First-principles data

compound  symmetry  case  theory  remark  calculated lowest direct bandgap [eV]  lab value
CsYCdSe$_3$  Cmcm, no. 63  biaxially strained by +2% in the (010) plane  GGA-PBE  -  2.082  CsYCdSe3 (Cmcm): optical gap 2.54 eV (for light along the 11.1 Å axis, at an unstated temperature, by optical absorption, on a single crystal)
TiSSe  -  isolated sheet  HSEsol  -  1.618  -
Pb$_3$ZrTi$_2$O$_9$  Pmm2, no. 25  -  PBE0  -  4.496  -
Mo$_2$SeTe$_3$  P3m1, no. 156  -  GGA-PBEsol  -  0.908  -
Cu$_2$InScO$_4$  P$\bar{3}$m1, no. 164  -  GGA-PBE  -  0.969  -
In$_2$Ga$_3$Al$_3$N$_8$  Pm, no. 6  [001]–[010] shear strain: +2.25%  HSE06@PBE  -  2.093  -
Ru4GeSi3  R3  +1% biaxial strain in the (0001) plane  HSE06@PBE  doubtful: the step to a band edge, which was taken from another method's bands, may not hold here  0.360  -
β-Y2Si2O7  C2/m  -  revPBE  -  5.092  -
GeSnS4  I-4  -  WC  -  2.016  -
In$_5$GaTe$_2$Se$_4$  -  isolated sheet, biaxial strain ε$_∥$ = -1.5%  revPBE  -  1.287  -
SnGeS2  Cm  -  GW (G₀W₀@PBE)  -  0.313  -
Li$_3$Bi  P6$_3$/mmc, no. 194  -  GW (G₀W₀@PBE)  -  1.574  -
InGaAl2N4  Cm  -  PBE+D3(BJ)  -  1.849  -
GaAl$_2$B$_3$N$_6$  Cm, no. 8  uniaxial strain ∥ [010]: +0.75%  r²SCAN+D3(BJ)  -  2.695  -
ScIn$_2$GaO$_6$  R3, no. 146  uniaxial strain ∥ [1$\bar{1}$00]: +2%  HSE  -  4.160  -
Cu2MgSi2O6  R-3  -  PBE+D4  -  1.163  -
rhombohedral BiFeO3  R3c  +2.4% biaxial strain in the (0001) plane  WC  -  0.839  -
Ga$_8$Te$_2$Se$_3$S$_3$  Cm, no. 8  -  HSE06@PBE  -  1.603  -
Mg$_2$SiO$_4$  I4/mmm, no. 139  -  HSE06@PBE  -  6.005  Mg2SiO4 (forsterite, Pnma): band gap 8.8 eV (298 K, approximate value)
ordered GaTe<sub>0.25</sub>Se<sub>0.25</sub>S<sub>0.5</sub>  -  two-dimensional crystal, under an in-plane biaxial strain of +2%  PBE0@PBE  -  2.838  -
HfTiO$_4$  P$\bar{4}$m2, no. 115  -  HSE  -  3.985  -
Ba3Ti2O7  Fmm2  +2% biaxial strain in the (001) plane  GGA-PBEsol  -  2.264  -
marcasite-type FeSe$_2$  Pnnm, no. 58  -  GGA-PBE  -  0.832  -
3C-GeC  -  -  GGA-PBEsol  -  3.413  -